Calculated properties

Sr2SeS (P4/mmm)
functional: PET-OMAD-S+D3(BJ) (machine-learned potential)
incompressibility: 51 GPa

ordered CdSe₀.₇₅S₀.₂₅ (P4̄3m, #215)
functional: PET-MAD-S 1.6 (machine-learned potential)
elastic Debye temperature θD: 186.6 K

In4GaP3Sb2 (R3m), (11-20) surface, 8.5 Å film
functional: GGA-PBE
remark: doubtful: it includes the strain energy of another functional's geometry
surface energy: 0.34 J/m2

PtCuAl4 (I422), Pb substituting for Al, 1 in 16
functional: GGA-PBE
length of lattice vector a: 6.193 Å
length of lattice vector c: 5.063 Å
average of the 15 shortest interatomic distances from the doping site: 3.134 Å
relative change in volume per atom: 3.284 %

Al₃PSb₂ (Cmc2₁, #36)
functional: GGA-PBEsol
length of lattice vector a: 12.51 Å
unit-cell parameter b: 7.222 Å
length of lattice vector c: 6.854 Å
crystal density: 3.812 g/cm^3
mean distance to the closest neighbouring atom: 2.469 Å
shortest interatomic contact: 2.374 Å

As₂NiO₆ (P3̄1m, #162), neutral vacant As site (Va_As), relative to the pure elements, supercell of 27 atoms
functional: GGA-PBE
remark: doubtful
formation enthalpy: 8.52 eV

CGe₇ (P4̄3m, #215), As-on-C substitution (As_C), sublattice concentration 1/4
functional: r²SCAN
remark: doubtful: it includes the strain energy of another functional's geometry
substitution energy: -2.36 eV

Sn2S2SeTe (P1), neutral Te vacancy (site 1 of 2), 24-atom cell, from the pure elements
functional: r²SCAN+D3(BJ)
remark: doubtful: it includes the strain energy of another functional's geometry
formation enthalpy: 0.95 eV

ordered Al₀.₅In₀.₅N (R3m, #160)
functional: GLLB-SC
computed Eg: 1.88 eV
measured: Al0.5In0.5N (alloy, wurtzite, P63mc): optical gap = 2.56 eV (film, sputtered on sapphire, degenerate n-type 10^20-10^21 cm-3, Burstein-Moss shifted)

intermetallic W₂Mo (P3̄m1, #164), (101̄0) slab, d_slab = 15.4 Å
functional: GGA-PBEsol
mean distance to the closest neighbouring atom: 2.635 Å
distance between the top and bottom atomic planes of the slab: 13.76 Å
shortest interatomic contact: 2.525 Å

intermetallic ScAg₂Al (Fm3̄m, #225)
functional: GGA-PBEsol
mean density of states in a window of roughly ±0.2 eV centred on EF: 0.390 states/eV per atom
avg. Fermi velocity vF: 6.114 10⁵ m/s

MgZnSiO4 (C2/m)
functional: MACE-MPA-0 (machine-learned potential)
ω_max(Γ) of the simulation cell: 901.4 1/cm

niobium phosphide (NbP) (I4₁md, #109), (110) slab, d_slab = 7.1 Å
functional: GGA-PBE
work function Φ: 3.95 eV

MoPt2-type Pt₂V
functional: GGA-PBE
length of lattice vector a: 2.743 Å
unit-cell parameter b: 3.819 Å
length of lattice vector c: 8.416 Å
crystal density: 16.62 g/cm^3
mean distance to the closest neighbouring atom: 2.703 Å
shortest interatomic contact: 2.700 Å
measured: a = 2.724 Å (X-ray powder diffraction, on the paper's own axes)

cesium palladium iodide (Cs₂PdI₆) (I4/mmm, #139), (100) slab, d_slab = 13.8 Å
functional: r²SCAN
ionisation energy: 6.17 eV

YNbO4 (P2/c), (010) surface, 10.8 Å film
functional: GGA-PBEsol
mean distance to the closest neighbouring atom: 1.929 Å
distance between the top and bottom atomic planes of the slab: 10.05 Å
shortest interatomic contact: 1.834 Å

anatase O₂Ti, (110) slab, d_slab = 6.7 Å
functional: GGA-PBE
electron affinity (EA): 4.29 eV
measured: O2Ti (anatase, I41/amd): electron affinity = 4.1 eV (conduction band minimum relative to vacuum)

ordered Ge₀.₂₅Si₀.₇₅O₂ (Cmmm, #65), neutral vacant O site (Va_O) (site 2 of 3), relative to the pure elements, supercell of 24 atoms
functional: GGA-PBEsol
formation enthalpy: 5.40 eV

intermetallic Al₂Cu, (101) thin film, t ≈ 10 Å, outermost Cu atoms replaced with Ir
functional: GGA-PBEsol
remark: doubtful
mean density of states in a window of roughly ±0.2 eV centred on EF: 0.363 states/eV per atom

PtS₂Se₂Sn (Pm, #6), two-dimensional crystal, 3 ML
functional: HSE06
remark: doubtful
ionisation energy: 6.58 eV

ordered Cs₀.₅Na₀.₂₅Li₀.₂₅HO (Cm, #8)
functional: r²SCAN
remark: doubtful: it includes the strain energy of another functional's geometry
enthalpy of mixing ΔH_mix from the Pm end members CsNaH₂O₂ and CsLiH₂O₂: -2.297 meV atom⁻¹

ordered Cd₀.₅Zn₀.₅Se₀.₇₅S₀.₂₅ (Fmm2, #42)
functional: PET-OMat-S+D3(BJ) (machine-learned potential)
incompressibility: 58 GPa

Sc2O3 (R3m), (11-20) surface, 6.8 Å film
functional: GGA-PBEsol
mean distance to the closest neighbouring atom: 1.981 Å
distance between the top and bottom atomic planes of the slab: 5.354 Å
shortest interatomic contact: 1.943 Å

ordered In₀.₂Al₀.₈P₀.₆As₀.₄ (R3m, #160), neutral As antisite on the P site (As_P) (next to 4 Al), 40-atom simulation cell
functional: GGA-PBE
computed gap between the highest occupied and lowest unoccupied levels: 1.286 eV